With vdW-DF2, we obtain for In4GeSb2Se in I-42m an E_f of -0.19 eV atom⁻¹.
With MACE-MPA-0 (machine-learned potential), we obtain for Ge2ZrSnO6 in Pm a lowest zone-centre optic mode frequency (negative when imaginary) of 75.87 cm^-1.
Calculations on PtNi7 in Cmmm with PET-OMat-S (machine-learned potential) yield a lowest zone-centre optic mode frequency (negative when imaginary) of 117.9 cm^-1.
With SCAN, we obtain for Ti3Cu2Ga3 in P-62m (remark: doubtful: it includes the strain energy of another functional's geometry) an E_f of -0.38 eV atom⁻¹.
With r²SCAN-L, we obtain for Ge3Si2C in P3m1 (uniaxial [0001] strain of -1.5%) a DOS within ~0.4 eV of EF of 0.105 states/eV per atom.
With HSE06, we obtain for Na2AlBO4 in I-4 an E_f of -2.49 eV atom⁻¹.
Calculations on IrGa in P21/c with PET-OMat-S (machine-learned potential) yield a V/N of 14.6 Å³/atom. Measurements on IrGa (Pm-3m) find a volume of 13.55 Å³/atom (diffraction).
Calculations on TlYbF3 in Pm-3m with HSE06 yield an E_onset (α = 10 μm⁻¹) of 5.825 eV, a reflectance at 589 nm of 6.976 %, a RI at 589 nm of 1.718, an extinction coefficient k at 589 nm of 0.000, a RI at 193 nm of 2.251 and an extinction coefficient k at 193 nm of 0.366.
With PBEsol, we obtain for In3GaAl3P7 in R3m a hole effective mass (harmonic mean over directions) of 0.279 mₑ.
Calculations on CoAu6Al in P4/mmm with MACE-MPA-0 (machine-learned potential) (remark: not the ground state) yield an E_f of 0.03 eV atom⁻¹.
Calculations on BaLuAuS2Te in Cmcm with HSE06 (remark: doubtful: differences from other cells or methods may come from unequal k-meshes, smearings or other settings) yield a calculated min. direct gap of 1.406 eV.
Calculations on BaGa2GeO6 in R-3 with SCAN yield a calculated min. direct gap of 4.268 eV.